DFT results

Within rev-vdW-DF2, H5As2PO10 [P-1] is found to have an atomic volume of 9.7 Å³/atom.

Within DFT-PBE, NiCu5 (010) [C2/m, no. 12] (film 5.4 angstroms in thickness) is found to have a workfunction of 4.70 eV.

A (110)-oriented slab of TiFe (around 8 angstroms thick, outermost iron swapped out for osmium) was studied in rev-vdW-DF2, where its workfunction equals 5.07 eV.

orthorhombic iridium monosilicide (100) (film 8.4 angstroms in thickness) was studied in DFT-PBEsol (remark: doubtful: it includes the strain energy of another functional's geometry), where its surface energy σ equals 2.84 J/m^2.

Within WC, Cu2Al5 [P-1, no. 2] is found to have a density of states N(E) averaged over approximately EF ± 0.4 eV of 0.316 states/eV per atom.

oP10-iron tetraboride (010) (film 5.3 angstroms in thickness) was studied in DFT-PBEsol (remark: doubtful), where its workfunction equals 5.95 eV.

Ir3NiPt2Cu3 [P31m, no. 157] was studied in PET-OMat-S (machine-learned potential), where its formation energy from the elements equals 0.03 eV/atom.

Hf3ZrO8 [Amm2] was studied in revPBE, where its theoretical maximum gap around the Fermi energy equals 4.430 eV and its theoretical HOMO-LUMO energy gap ΔEHL equals 4.430 eV.

Within HSE06@PBE, rutile-type silicon(IV) oxide is found to have a theoretical energy band gap of 7.69 eV. Measurements on SiO2 (P42/mnm) find an optical gap of 8.75 eV (single crystal, 290 K, optical absorption threshold).

LuYO3 [P2/m, no. 10] was studied in DFT-PBEsol, where its atomic volume equals 12.9 Å³/atom.

Within rSCAN, a neutral Al vacancy in Ga2AlPAs2 [I-4m2] (30-atom cell, from the pure elements) (remark: doubtful: it includes the strain energy of another functional's geometry) is found to have an E_f of 4.46 eV.

Within DFT-PBEsol, iron palladium (11-20) [R-3m, no. 166] (film 5.4 angstroms in thickness) is found to have a density of states N(E) averaged over approximately EF ± 0.2 eV of 0.869 states/eV per atom, a DOS spin polarization near EF of -74.44 % and a maximum site-projected spin moment of 3.153 μB.